First-principles data

RbCsH2S2 (Pm, monoclinic) / r2SCAN (remark: doubtful: the differences between the cells may be largely numerical noise or rounding; without LO-TO splitting) / highest-frequency Γ mode without LO–TO splitting 2661 cm⁻¹
In7P2As3Sb2 (R3m, rhombohedral) / PET-MAD-S 1.6 (machine-learned potential) (remark: without LO-TO splitting) / highest-frequency Γ mode without LO–TO splitting 316 cm⁻¹
Sc2GeTe (R3m, rhombohedral) / PET-MAD-S 1.6 (machine-learned potential) (remark: without LO-TO splitting) / highest-frequency Γ mode without LO–TO splitting 236 cm⁻¹
PbTl2I4 (C2/m, monoclinic) / MACE-MPA-0 (machine-learned potential) (remark: without LO-TO splitting) / highest-frequency Γ mode without LO–TO splitting 91 cm⁻¹
Au2Pd (C2/m, monoclinic) / PBEsol (remark: without LO-TO splitting) / highest-frequency Γ mode without LO–TO splitting 183 cm⁻¹
NbTaCa4N6 (C2, monoclinic) / HISS (remark: without LO-TO splitting) / highest-frequency Γ mode without LO–TO splitting 702 cm⁻¹
RbSrBiBr6 (P312) / optPBE-vdW (remark: without LO-TO splitting) / highest-frequency Γ mode without LO–TO splitting 152 cm⁻¹
CuO (P42/mmc, tetragonal), +3% biaxial strain in the (100) plane / vdW-DF-cx (remark: without LO-TO splitting) / highest-frequency Γ mode without LO–TO splitting 488 cm⁻¹; vs observed: unstrained CuO (monoclinic tenorite, C2/c): highest zone-centre phonon 633.5 cm⁻¹ (powder, in situ Raman)
Sn2NiSrSi (I4mm, tetragonal) / HSE06 (remark: without LO-TO splitting) / highest-frequency Γ mode without LO–TO splitting 335 cm⁻¹
GaSb3As4 (P-3m1, trigonal), on the lattice of GaAl3As4 / r2SCAN (remark: without LO-TO splitting) / highest-frequency Γ mode without LO–TO splitting 246 cm⁻¹
Ga9NAs8 (P31m), +2.4% biaxial strain in the (10-10) plane / r2SCAN (remark: doubtful: differences from other cells or methods may come from unequal k-meshes, smearings or other settings; without LO-TO splitting) / highest-frequency Γ mode without LO–TO splitting 454 cm⁻¹
NbCrN (P4/nmm), +2% uniaxial strain along [001], other dimensions held / MACE-MPA-0 (machine-learned potential) (remark: without LO-TO splitting) / highest-frequency Γ mode without LO–TO splitting 522 cm⁻¹
Ag2WNbTa2 (Cmmm, orthorhombic) / HSE06 (remark: without LO-TO splitting) / highest-frequency Γ mode without LO–TO splitting 221 cm⁻¹
ZrSrAs2O8 (C2/m, monoclinic), at 4 GPa / r2SCAN (remark: without LO-TO splitting) / highest-frequency Γ mode without LO–TO splitting 953 cm⁻¹
Sr2TeI2 (R-3m) / rVV10 (remark: without LO-TO splitting) / highest-frequency Γ mode without LO–TO splitting 150 cm⁻¹
Sn2ZrS4Se2 (Cm, monoclinic), +1.5% biaxial strain in the (010) plane / HSE06+D3(BJ) (remark: without LO-TO splitting) / highest-frequency Γ mode without LO–TO splitting 337 cm⁻¹
PbLaSbO6 (P312, trigonal) / PBEsol (remark: without LO-TO splitting) / highest-frequency Γ mode without LO–TO splitting 635 cm⁻¹
SiSnGe2O8 (Imm2, orthorhombic) / PBEsol (remark: without LO-TO splitting) / highest-frequency Γ mode without LO–TO splitting 849 cm⁻¹
Fe2Y2CSi2 (C2/m, monoclinic), at 6 GPa / PBEsol (remark: without LO-TO splitting) / highest-frequency Γ mode without LO–TO splitting 905 cm⁻¹
Al2Co2Si (P-3m1, trigonal), -2% uniaxial strain along [0001] / PBEsol (remark: without LO-TO splitting) / highest-frequency Γ mode without LO–TO splitting 419 cm⁻¹
ZrHf3C4 (Pmmm, orthorhombic) / PET-OMAD-S (machine-learned potential) (remark: without LO-TO splitting) / highest-frequency Γ mode without LO–TO splitting 647 cm⁻¹
AuCs2Br (Fm-3m, cubic) / PET-MAD-S 1.6 (machine-learned potential) (remark: without LO-TO splitting) / highest-frequency Γ mode without LO–TO splitting 69 cm⁻¹
NiPdCaP2 (I-4m2, tetragonal) / PBEsol (remark: without LO-TO splitting) / highest-frequency Γ mode without LO–TO splitting 415 cm⁻¹
CoRhTa2 (P4/mmm, tetragonal) / PBEsol (remark: without LO-TO splitting) / highest-frequency Γ mode without LO–TO splitting 208 cm⁻¹